Task: estimate the PBE result for TiRu3CN3 in P3m1, No. 156.
Answer: volume 10 Å3/atom

Q: What does PBE give for NbSi2C3 in P3m1, No. 156 (-2.4% biaxial strain in the (11-20) plane)?
A: The volume is 11 Å3/atom.

Q: What does LDA give for InGaSTe in Fmmm (at 3 GPa)?
A: The calculated bandgap is 0.0 eV.

Q: What does r2SCAN give for Ca2CdH6 in I4/mmm, No. 139?
A: The formation enthalpy is -0.3 eV/atom.

Task: estimate the PBE result for SiWO5 in I4mm, No. 107 (at 6 GPa) (remark: doubtful).
Answer: electron effective mass m* 1.08 m_e

Task: estimate the PBEsol+D3(BJ) result for CsPbCl2Br perovskite in P4/mmm, No. 123.
Answer: hole conductivity effective mass (directional harmonic mean) 0.143 m_e

Task: estimate the PBE result for CuO in P42/mmc, No. 131 (-4.5% biaxial strain in the (001) plane).
Answer: average DOS within approximately ±0.2 eV of the Fermi level 0.599 states/eV per atom and average v_F 2.768 10⁵ m/s

Q: What does r2SCAN give for V3Sb2 in R-3m, No. 166 (+2% biaxial strain in the (0001) plane)?
A: The strain perpendicular to the (0001) plane is -1.032 %.

Task: estimate the PBEsol result for MnFe2O4 in F-43m, No. 216 (on the lattice of MnAl2O4).
Answer: total magnetic moment per atom 0.3 μB/atom
When unstrained MnFe2O4 (spinel, Fd-3m) is measured, the saturation moment per atom is 0.657 μB (0 K).

Task: estimate the r2SCAN result for In2AlN3 in P-3m1, No. 164 (at 8 GPa).
Answer: volume 11 Å3/atom

Task: estimate the MACE-MPA-0 (machine-learned potential) result for CoPd in P3m1 (+1.5% uniaxial strain along [1-100], other dimensions held).
Answer: E_strain 2.448 meV atom⁻¹ and uniaxial stress (+ tensile, − compressive) 3.812 GPa

Task: estimate the HSE06 result for Zn2NCl in P3m1, No. 156 (+3% biaxial strain in the (0001) plane).
Answer: calculated bandgap 1.2 eV
In the lab, unstrained Zn2NCl (Pna21) shows a band gap of 3.21 eV.

Q: What does SCAN give for RbLuAsI in R3m, No. 160?
A: The volume is 34 Å3/atom.

Q: What does PBEsol give for KAlTe2 in I4/mcm, No. 140 (+1% biaxial strain in the (001) plane)?
A: The ε(0) is 10.

Task: estimate the r2SCAN result for Re3SnC in Pm-3m.
Answer: average DOS within approximately ±0.2 eV of the Fermi level 0.986 states/eV per atom

Task: estimate the rev-vdW-DF2 result for ZrSiTe in P4/nmm, No. 129.
Answer: average DOS within approximately ±0.2 eV of the Fermi level 0.210 states/eV per atom